Computed values

* SnHfS2Se2 [P2/m, #10]: rev-vdW-DF2 lowest optical phonon at the zone centre (negative if imaginary) 36.81 cm⁻¹
* Ru2CoSn [Fm-3m, #225]: MACE-MPA-0 (machine-learned potential) longitudinal speed of sound in a polycrystal 5.259 km/s, transverse speed of sound in a polycrystal 2.626 km/s, elastic Debye temperature 358.8 K
* Li2VOF4 [Cmcm]: PBE+U lattice constant a 3.625 Å, lattice constant b 10.34 Å, lattice constant c 10.20 Å
* MoVS4 [P-6m2, #187]: PBE+D3(BJ) lattice constant a 3.143 Å, lattice constant c 11.81 Å, density 4.520 g/cm³, mean distance to the nearest neighbour 2.369 Å, shortest distance from V to its first shell of neighbours 2.342 Å, longest distance from V to its first shell of neighbours 2.342 Å
* VPtNi [Imm2, #44]: GGA-PBE (remark: doubtful: it includes the strain energy of another functional's geometry) energy of formation -0.4 eV per atom
* ordered ZnS0.5Se0.5 [P3m1, #156], (0001)-plane biaxial strain: -3.6%: r²SCAN (remark: doubtful) energy relative to the unstrained cell 27.57 meV/atom
* Zr5TiN6 [Pmmm], -1% biaxial strain in the (001) plane: GGA-PBEsol volume 11 Å³ per atom
* Co2AgAl2 [R-3m, #166]: PET-OMat-S (machine-learned potential) energy of formation 0.0 eV per atom
* SnSi6C7 [R3m, #160], +1.2% [0001] uniaxial strain: GGA-PBE calculated smallest direct gap 2.179 eV
* ScLuO3 [P3m1, #156], (0001)-plane biaxial strain: +1.6%: SevenNet-l3i5+D3(BJ) (machine-learned potential) volume 12 Å³ per atom
* Ba2TiPbO6 [Amm2, #38], (001)-plane biaxial strain: +3%: r²SCAN mean in-plane stress, positive in tension 6.978 GPa
* h-boron nitride: GGA-PBE (remark: doubtful) hole mass (harmonic mean over directions) 0.950 m_e
* TiSiTe, sheet, on the lattice of ZrSiTe: GGA-PBEsol lowest optical phonon at the zone centre (negative if imaginary) 67.85 cm⁻¹
* CO2 [P6222], at 3 GPa: MACE-MPA-0+D3(BJ) (machine-learned potential) volume 8 Å³ per atom [measured: CO2 (Pa-3) at ambient pressure: volume = 14.82 Å³/atom (150 K, diffraction)]
* Fe3Hf2Si2P2 [Cmce, #64]: GGA-PBE volume 13 Å³ per atom
* MnTi2O4 [Fd-3m], +0.5% uniaxial strain along [110]: GGA-PBEsol net moment 0.5 μB per atom
* TiTaVSi6 [P2, #3], +2% [010] uniaxial strain: GGA-PBEsol volume 14 Å³ per atom
* MnFeCo3Pd3 [P4mm, #99], (001)-plane biaxial strain: +0.8%: GGA-PBE net moment 1.6 μB per atom
* Fe4Ni [I4/mmm, #139]: GGA-PBE lattice constant a 2.456 Å, lattice constant c 19.14 Å, density 8.114 g/cm³, mean distance to the nearest neighbour 2.456 Å
* 4H-SiC [P63mc], +1% biaxial strain in the (0001) plane: Tersoff (force field) energy relative to the unstrained cell 3.752 meV/atom, mean in-plane stress, positive in tension 5.848 GPa
* MoTe2 (molybdenum ditelluride), 2D slab, uniaxial strain of +4.8% parallel to the shortest primitive vector, no Poisson relaxation: PBE0@PBE ionization potential 5.4 eV
* ordered Sn0.25Ge0.75O2 [Immm, #71], +2.4% [010] uniaxial strain: GGA-PBEsol volume 10 Å³ per atom
* LiCuO2 [C2/m]: GGA-PBEsol volume 9 Å³ per atom
* CeHf3Si4 [Pm, #6], +1% [100] uniaxial strain: r²SCAN (remark: doubtful) density of states within about 0.2 eV of the Fermi level 0.577 states/eV per atom
* Ni4AgCuSn2 [P4/mmm]: PET-OMAD-S (machine-learned potential) volume 13 Å³ per atom
* Ca2ZnH6 [I4/mmm, #139]: HSEsol calculated band gap 1.5 eV
* fcc scandium dihydride: LDA (remark: without LO-TO splitting) top optical phonon 1237 cm⁻¹
* AlGe2TaO6 [Fm-3m, #225]: MACE-MPA-0 (machine-learned potential) (remark: without LO-TO splitting) top optical phonon 863 cm⁻¹
* L12 Ag3In: r²SCAN volume 18 Å³ per atom [measured: volume = 17.79 Å³/atom (diffraction)]
* CuZr [Cm]: PET-OMAD-S (machine-learned potential) volume 17 Å³ per atom
* rock-salt cadmium telluride [Fm-3m, #225]: GGA-PBEsol volume 27 Å³ per atom [measured: CdTe (F-43m): volume = 34.01 Å³/atom (diffraction)]
* NiIn2 [I4/mmm, #139]: RPBE density of states within about 0.2 eV of the Fermi level 0.586 states/eV per atom